crystal	symmetry	system	functional	remark	result	observed
In3Al3P3SbAs2	Pm	-	r2SCAN	-	longitudinal wave speed cL in a polycrystal 5.167 km s⁻¹; polycrystalline transverse sound velocity 2.901 km s⁻¹; Debye characteristic temperature from elastic data 328.2 K	-
ordered In0.5Al0.25Ga0.25P0.75As0.25	Pmm2	-	LDA	-	average volume per atom 22.8 A^3/atom	-
BN	-	C substituting for N in a sheet, 1 in 16	PBEsol	-	substitutional energy 4.61 eV	-
(11-20)-oriented ordered Ta0.5Nb0.5C surface	P-6m2	9.2-Å-thick slab	PBE	-	DOS within ~0.2 eV of EF 0.349 states/eV per atom	-
SrAuSi3 (strontium gold silicide)	I4mm	Pd atom occupying an Au lattice site, site fraction 1/5	r2SCAN	-	DOS within ~0.4 eV of EF 0.260 states/eV per atom	-
InP (indium phosphide)	-	(110) surface plane, 4.2-Å-thick slab	HSE06@PBE	-	calculated bandgap energy 2.46 eV	bulk InP (zinc blende, F-43m): band gap 1.34 eV (300 K)
MoW2S3Se3	Cm	atomically thin sheet, 2 monolayers	r2SCAN+rVV10	doubtful	IP 5.03 eV	-
ordered In0.4Ga0.6N	R3m	neutral N vacancy (site 5 of 5), simulation box of 30 atoms	B3LYP	-	calculated maximum bandgap in the neighbourhood of the Fermi energy 1.412 eV; calculated HOMO-LUMO gap 0.000 eV	In0.4Ga0.6N (alloy, P63mc): band gap 2.05 eV (film, optical transmission)
ScGeSbTeSe3	Pm	-	rev-vdW-DF2	-	mean interatomic distance between tellurium and its 3 nearest neighbouring atoms 2.874 Å; mean interatomic distance between selenium and its 3 nearest neighbouring atoms 2.728 Å	-
SbNbN2Cl2	R3m	-	PBE+D3(BJ)	-	cell parameter a 3.551 Å; unit-cell edge length c 28.59 Å; crystal density 5.005 g cm⁻³; average nearest-neighbour interatomic distance 2.316 Å; mean interlayer distance 9.529 Å	-
KLaTi2O6 (potassium lanthanum titanium oxide)	I-42m	-	LDA	-	calculated minimum vertical band gap 1.763 eV	-
ordered Sn0.5Ge0.25Si0.25O2	Cmmm	neutral Sn vacancy, simulation box of 24 atoms	PBE	doubtful: the moment doesn't fit the electron count, so bands are partly filled on this k-mesh	cell spin magnetic moment 1.052 μ_B; largest single-site spin moment (m_max) 0.271 μ_B	-
CoNiGe2	Pmc21	-	PBE	-	ΔHf -0.28 eV per atom	-
CdS (cadmium sulfide)	P6_3/mmc	(10-10) surface plane, 9.9-Å-thick slab	r2SCAN	-	surface energy σ 0.58 J/m²	-
SrSnP (strontium tin phosphide)	P4/nmm	(100) surface plane, 6.5-Å-thick slab	r2SCAN	-	DOS within ~0.2 eV of EF 0.241 states/eV per atom	-
(11-20)-oriented B4N3P surface	P3m1	5.4-Å-thick slab	r2SCAN	doubtful: it includes the strain energy of another functional's geometry	surface energy σ -0.66 J/m²	-